| Crystal | Space group | Case | Functional | Remark | Result | observed |
|---|---|---|---|---|---|---|
| ditungsten boride | I4/mcm, No. 140 | ε_[100] = +4.5%, uniaxial | HSE06 | - | density of states within about 0.2 eV of the Fermi energy 0.413 states/eV per atom; E(ε) − E(0) 32.27 meV/atom; σ (uniaxial, tension positive) 17.84 GPa | - |
| TiNbCN | P2₁/m, No. 11 | - | PBEsol | - | density of states within about 0.2 eV of the Fermi energy 0.323 states/eV per atom; arithmetic mean of the Voigt and Reuss shear moduli 192.8 GPa; VRH-averaged elastic modulus E 476.2 GPa; isotropic Poisson ratio (VRH) 0.235; polycrystalline longitudinal sound velocity 9.059 km/s; transverse sound velocity v_t of the polycrystalline aggregate 5.332 km/s | TiNbCN (alloy, Fm-3m): Young's modulus = 460 GPa (sound velocity), Poisson's ratio = 0.22 (sound velocity) |
| ZrSi₂CGe₂ | Imm2, No. 44 | +1.5% biaxial strain parallel to (100) | AM05 | - | density of states within about 0.2 eV of the Fermi energy 0.328 states/eV per atom | - |
| Co2NiGa | F-43m | - | r2SCAN-L | - | density of states within about 0.2 eV of the Fermi energy 1.112 states/eV per atom; Fermi-surface average of v_F 1.991 10⁵ m/s; spin polarization near the Fermi level -64.18 %; largest local spin magnetic moment μ_spin 1.521 μB | - |
| YNb₂Al₄ | I4/mmm, No. 139 | - | HSE06 | - | density of states within about 0.2 eV of the Fermi energy 0.377 states/eV per atom | - |
| AgAl₅ | Pmmm, No. 47 | - | vdW-DF-cx | doubtful | density of states within about 0.2 eV of the Fermi energy 0.329 states/eV per atom | - |
| L12 HfPt₃ | Pm-3m, No. 221 | - | PBEsol | - | density of states within about 0.2 eV of the Fermi energy 0.062 states/eV per atom | - |
| Ru₂AlCu | R-3m, No. 166 | using the Ru₂NiCu cell parameters | HISS | doubtful | density of states within about 0.2 eV of the Fermi energy 0.329 states/eV per atom | - |
| B19 WIr | Pmma | -1.5% biaxial strain in the (100) plane | SCAN | - | density of states within about 0.2 eV of the Fermi energy 0.544 states/eV per atom; Fermi-surface average of v_F 6.361 10⁵ m/s; E(ε) − E(0) 16.74 meV/atom; avg. in-plane stress (+ = tension) -12.66 GPa | - |
| Co₂Ge₂Si | P-3m1, No. 164 | - | r2SCAN | - | density of states within about 0.2 eV of the Fermi energy 0.427 states/eV per atom; directionally averaged bare plasma frequency 3.234 eV; in-plane Drude plasma frequency 3.240 eV; c-axis Drude plasma frequency 3.222 eV; ⟨ρλ⟩ (orientational average) 19.53 10⁻¹⁶ Ω m²; in-plane ρλ product 20.85 10⁻¹⁶ Ω m² | - |
| Sc₄AsP₂Te | Cmmm, No. 65 | - | HSE06 | - | density of states within about 0.2 eV of the Fermi energy 0.227 states/eV per atom | - |
| SrCaLa₂Au | P4/mmm, No. 123 | - | optB86b-vdW | - | density of states within about 0.2 eV of the Fermi energy 1.653 states/eV per atom | - |
| NbTa2Ge2Si4 | C222 | - | HSE06 | - | density of states within about 0.2 eV of the Fermi energy 0.293 states/eV per atom | - |
| HfNbTi₂C₄ | Cmmm, No. 65 | - | HSE06 | - | density of states within about 0.2 eV of the Fermi energy 0.173 states/eV per atom | - |
| Ba2SrCa | Cmm2 | - | optB88-vdW | - | density of states within about 0.2 eV of the Fermi energy 1.240 states/eV per atom | - |
| Fe₃CoMn₂ | P4/mmm, No. 123 | - | PBEsol | doubtful | density of states within about 0.2 eV of the Fermi energy 1.207 states/eV per atom; spin polarization near the Fermi level -15.00 %; arithmetic mean of the Voigt and Reuss shear moduli 147.9 GPa; VRH-averaged elastic modulus E 360.8 GPa; C11 490.8 GPa; C12 18.47 GPa | - |